DFT results

Within HSEsol, CoAl2 [Fm-3m] is found to have a volume of 14.3 Å³ per atom. Within MACE-MPA-0 (machine-learned potential), NaPbCoH6 [Cm] (remark: doubtful: it relaxed to a cell whose proportions differ from the given one's by over 8%) is found to have a volume of 12.6 Å³ per atom. LaAg5 [F-43m] was studied in BEEF-vdW, where its volume equals 21.7 Å³ per atom. Within HSE06 hybrid DFT, ordered In₀.₂Al₀.₈P₀.₈Sb₀.₂ [R3m] (under biaxial strain of +2% in the (0001) plane) is found to have a volume of 23.8 Å³ per atom. Al₆RuRh₅ [Cmmm] was studied in DFT (PBEsol), where its volume equals 13.1 Å³ per atom. Within rVV10, NbTaSe [I4mm] is found to have a volume of 19.7 Å³ per atom. Ga₇P₂AsSb₄ [R3m] was studied in r2SCAN meta-GGA, where its volume equals 25.5 Å³ per atom. Within PET-OMat-S (machine-learned potential), URb₂Br₆ [Fm3̄m] (under biaxial strain of +4.5% in the (001) plane) is found to have a volume of 41.0 Å³ per atom. Sn₂MgSrSe₄ [Cmmm] (under biaxial strain of +3% in the (100) plane) was studied in r2SCAN meta-GGA, where its volume equals 27.5 Å³ per atom. OsCoBa₂O₆ [I4/mmm] was studied in r2SCAN meta-GGA (remark: not the ground state; doubtful), where its volume equals 13.0 Å³ per atom. Mg3Pt3Ga2 [Immm] was studied in DFT (PBEsol), where its volume equals 15.4 Å³ per atom. Within EAM (force field), CoMo₂ [I4/mcm] (uniaxial [110] strain of -1.5%) is found to have a volume of 14.2 Å³ per atom. alpha-NbO2 [I41/a] was studied in vdW-DF3-opt1, where its volume equals 11.7 Å³ per atom. In experiments on it, the volume is 11.59 Å³/atom (diffraction). Within r²SCAN+rVV10, CSe2 [P-3m1] is found to have a volume of 16.8 Å³ per atom. Within SevenNet-0+D3(BJ) (machine-learned potential), ordered MgMnS₁.₅Se₀.₅ [Cm] (uniaxial [001] strain of +2%) is found to have a volume of 22.6 Å³ per atom. GaBa₂O₃Br [P4/nmm] was studied in DFT (PBEsol), where its volume equals 18.3 Å³ per atom. NbS2 [R-3m] was studied in r²SCAN+D3(BJ), where its volume equals 19.8 Å³ per atom. Within r2SCAN meta-GGA, Al₅RhNi₂ [Imm2] is found to have a volume of 13.1 Å³ per atom. Pb₄AuPt₃Sr₂ [P4̄m2] was studied in DFT (PBEsol), where its volume equals 25.2 Å³ per atom. Ga2Al4As3Sb3 [P3m1] was studied in HSE06 hybrid DFT, where its volume equals 26.1 Å³ per atom. C22H12S4 [P-1] was studied in r²SCAN+rVV10 (remark: doubtful: the cell isn't fully relaxed), where its volume equals 10.7 Å³ per atom. In the lab, it shows a volume of 10.92 Å³/atom (93 K, diffraction). Within CHGNet 0.3.0 (machine-learned potential), Cd5S3SeTe [R3m] (at 2 GPa) is found to have a volume of 22.4 Å³ per atom. Ge₃S₂Te₄ [P3m1] (at p = 4 GPa) was studied in vdW-DF3-opt2, where its volume equals 22.7 Å³ per atom. Bi2SbGaS6 [R3m] (at 6 GPa) was studied in r²SCAN+D3(BJ), where its volume equals 21.2 Å³ per atom. Within r2SCAN meta-GGA, Ag₂InYBa₂S₂Se₄ [C2/m] (uniaxial [100] strain of +0.75%) is found to have a volume of 25.9 Å³ per atom. Ti3Ge [Pm-3n] was studied in mBEEF, where its volume equals 15.7 Å³ per atom. Cu₄LiPt₇ [Pmm2] was studied in DFT (PBEsol), where its volume equals 13.7 Å³ per atom. CuSiP₂ [I4̄2d] (uniaxial [100] strain of -1.2%) was studied in DFT (PBEsol), where its volume equals 17.6 Å³ per atom. Within DFT (PBEsol), PdTi2Te4 [C2/m] is found to have a volume of 23.0 Å³ per atom. TlY₂CsTe₄ [P6̄m2] was studied in DFT (PBEsol), where its volume equals 35.2 Å³ per atom. NiCoZr₂ [Amm2] (uniaxial [001] strain of -3%) was studied in EAM (force field) (remark: doubtful: it relaxed to a cell whose proportions differ from the given one's by over 8%), where its volume equals 15.8 Å³ per atom. Within CAM-B3LYP, Ga₂TeSe₄ [I4/m] (uniaxial [001] strain of -1%) is found to have a volume of 28.7 Å³ per atom.